First-principles data

## Sc2InGaO6 (R3), Ge_In, 1 out of 4
GGA-PBEsol results
a-axis length: 5.265 Å
c lattice constant: 14.13 Å
average bond length at the dopant site (6 nearest neighbors): 2.121 Å
volume change per atom: -0.674 %

## gallium (Ga) (R-3m)
PET-OMat-S (machine-learned potential) results
average volume per atom: 23 Å3/atom
experiment: Ga (Cmcm): volume 18.63 Å³/atom (220 K, diffraction)

## α-AgGaO2 (R-3m)
r²SCAN results
a-axis length: 2.991 Å
c lattice constant: 18.63 Å
experiment: a = 2.989, c = 18.534 Å (3-layer polytype, powder)

## (11-20) GaAlPAs surface (P3m1), 3.9 Å thick
r²SCAN results
ionization potential (IP): 5.9 eV

## (11-20) delafossite PdCoO2 surface (R-3m), 8.6 Å thick
GGA-PBEsol results
work function φ: 4.6 eV
experiment: PdCoO2 (R-3m): work function 7.8 eV (single crystal, (0001) face, scanning tunnelling microscopy)

## (11-20) LiNiOS surface (P3m1), 4.5 Å thick
GGA-PBEsol results
theoretical energy gap: 0.0 eV

## PbF2, (001) film, about 8 Å thick, with Sr for the outermost Pb
GGA-PBEsol results
electron affinity χ: 1.8 eV

## NbWMo2S8 (Pm), sheet, 1 layer
PBE+D3(BJ) results
work function φ: 5.8 eV

## karrooite (magnesium dititanate) (Cmcm), (001) surface, 15.2 Å thick
GGA-PBE results
surface formation energy: 1.1 J/m^2

## (11-20) MgSnBi2 surface (R3m), 4.8 Å thick
GGA-PBE results
ionization potential (IP): 4.6 eV

## Ga3TeSe2 (Cm)
PBE+D3(BJ) results
ΔH_f: -0.5 eV/atom

## (0001) phenacite-type germanium nitride surface, 7.7 Å thick
TPSS results
ionization potential (IP): 5.9 eV

## Fe3P (I-4), S substituting for P, 25% S
HSE results
net μ_spin per cell: 33.08 μB
highest spin moment of any atom: 3.081 μB

## Heusler TiAlCo2 (Fm-3m)
rSCAN results
remark: doubtful: it includes the strain energy of another functional's geometry
energy of mixing ΔE_mix (reference states: TiCo and AlCo, both in space group Pm-3m): -206.6 meV per atom

## Pd, (10-10) film, about 9 Å thick, with Co for the outermost Pd
DFT-LDA results
net magnetic moment μ: 1.1 μB per atom

## Pb2SnSe2Te (Imm2)
PET-MAD-S 1.6 (machine-learned potential) results
remark: without LO-TO splitting
highest Γ-point phonon frequency: 121 cm^-1